Compound & Space group & System & Method & Result & experimental value \\
\hline
ordered NbWS2.5Se1.5 & P3m1, trigonal & neutral S vacancy (V_{S}) (site 5 of 5), vs. pure elements, 36 atoms/cell & PBE+D3(BJ) & E_form 3.84 eV & - \\
SnZrS2Se2 & Pm, monoclinic & sheet, thickness of 2 layers & DFT (r2SCAN) & density of states N(E) averaged over approximately E_F ± 0.2 eV 0.123 states/eV per atom & - \\
NbPSe & Immm & (100) surface, 6.9 Å film & DFT (PBEsol) & average nearest-neighbor distance 2.441 Å; z_max − z_min of the slab's atomic positions 5.969 Å; shortest interatomic distance d_min 2.205 Å & - \\
Cd6SeSTe4 & Cm, monoclinic & - & HSE06@PBE & calculated band gap 1.00 eV & - \\
CdGePAs(11-20) surface & R3m, rhombohedral & 6.1 Å slab & DFT (PBEsol) & work function φ 5.06 eV & - \\
MgSiO3 ilmenite(10-11) surface & - & 15.6 Å slab & DFT (LDA) & EA 2.36 eV & - \\
ordered Ge0.875Si0.125 & R3, rhombohedral & substitutional B impurity at the Si site (B_{Si}), 1 out of 4 & DFT (PBE) & density of states N(E) averaged over approximately E_F ± 0.4 eV 0.166 states/eV per atom & - \\
MoRe3O12 & P4/mmm, tetragonal & - & DFT (PBEsol) & density of states N(E) averaged over approximately E_F ± 0.4 eV 0.203 states/eV per atom & - \\
Ti8C2SeS & C222 & - & PET-MAD-S 1.6 (machine-learned potential) & shear modulus (VRH average) 51.66 GPa; Hill-averaged Young's modulus 135.3 GPa; highest Gamma-point phonon wavenumber of the calculated cell 687.2 1/cm; mixing energy relative to Ti4CS and Ti4CSe in the I-4m2 structure -2.526 meV per atom; ν_VRH 0.310; polycrystalline longitudinal elastic wave velocity v_l 6.425 km s⁻¹ & - \\
Ca2InN & Cmcm & - & DFT (PBEsol) & density 4.068 g/cm³; average nearest-neighbor distance 2.494 Å; a-axis length 3.459 Å; lattice parameter b 19.99 Å; length of lattice vector c 4.934 Å; mean interatomic distance between indium and its 13 nearest neighbouring atoms 3.492 Å & a = 3.532, b = 20.204, c = 4.969 Å (X-ray diffraction, on the paper's own axes); Ca2InN (orthorhombic): density 3.915 g/cm³ (single crystal, 160 K, X-ray density from lattice parameters) \\
ordered Mg0.75Zn0.25S & Cmmm, orthorhombic & - & BLYP+D3 & calculated band gap 1.17 eV & - \\
wurtzite GaP(10-10) surface & - & 13.3 Å slab & HSE06@PBE & EA 3.61 eV & GaP (cubic, F-43m): electron affinity 4 eV \\